MoN8Sc2Ti5 (C2/m) by DFT (r2SCAN) -> largest atomic moment 0.42 μB, magnetisation 0.03 T, size of the spin polarisation at Fermi level 1 %
Al10Co8Li5Na (P4mm) by DFT (r2SCAN) -> largest atomic moment 0.75 μB, magnetisation 0.00 T, size of the spin polarisation at Fermi level 0.00 %, lead of parallel spins over the best other order -8 meV per magnetic atom
Ag12Cd6MoSe12SiSn4Te12 (C2) by r2SCAN+rVV10 (remark: the magnetic order is undecided) -> largest atomic moment 1.28 μB, magnetisation 0.02 T, lead of parallel spins over the best other order 0.0 meV per magnetic atom
Co4NiPt4 (C2/m) by DFT (r2SCAN) -> largest atomic moment 2.16 μB, magnetisation 1.00 T, size of the spin polarisation at Fermi level 60 %, lead of parallel spins over the best other order 33 meV per magnetic atom
BFe (Cmcm) by DFT (r2SCAN) -> largest atomic moment 1.99 μB, magnetisation 1.39 T, size of the spin polarisation at Fermi level 48 %, lead of parallel spins over the best other order 40 meV per magnetic atom [observed: BFe (BFe type, Pnma): saturation moment per atom = 0.56 μB (bulk magnetic measurements); BFe (Pnma): ordered moment = 1.1 μB (for Fe, 4 K, magnetisation)]
NaCo2ThN2 (P-4m2) by DFT (r2SCAN) -> largest atomic moment 1.42 μB, magnetisation 0.00 T, size of the spin polarisation at Fermi level 0.00 %, lead of parallel spins over the best other order -15 meV per magnetic atom
Co2ZrAl (Fm-3m) by DFT (r2SCAN) -> largest atomic moment 1.27 μB, magnetisation 0.00 T, size of the spin polarisation at Fermi level 0.00 %, lead of parallel spins over the best other order -56 meV per magnetic atom [observed: saturation moment per atom = 0.1975 μB]
Ni2FeO2(BO3) (Pbam) by r2SCAN+U -> largest atomic moment 3.96 μB, magnetisation 0.41 T, lead of parallel spins over the best other order -46 meV per magnetic atom
Co3In6Ni6Rb2Sn5 (R3m) by r2SCAN+rVV10 (remark: the magnetic order is undecided) -> largest atomic moment 1.28 μB, magnetisation 0.09 T, size of the spin polarisation at Fermi level 17 %, lead of parallel spins over the best other order 0.0 meV per magnetic atom
Al4Hf3Pd2Sc3 (F-43m) by DFT (r2SCAN) -> largest atomic moment 0.33 μB, magnetisation 0.20 T, size of the spin polarisation at Fermi level 50 %, lead of parallel spins over the best other order 14 meV per magnetic atom
Cu13Ta4Nb8O36 (C2/m) by DFT (r2SCAN) -> largest atomic moment 0.07 μB, magnetisation 0.01 T, size of the spin polarisation at Fermi level 81 %, lead of parallel spins over the best other order 8.2 meV per magnetic atom
IrLiNi16O18 (P-31m) by r2SCAN+U -> largest atomic moment 1.66 μB, magnetisation 0.00 T, lead of parallel spins over the best other order -86 meV per magnetic atom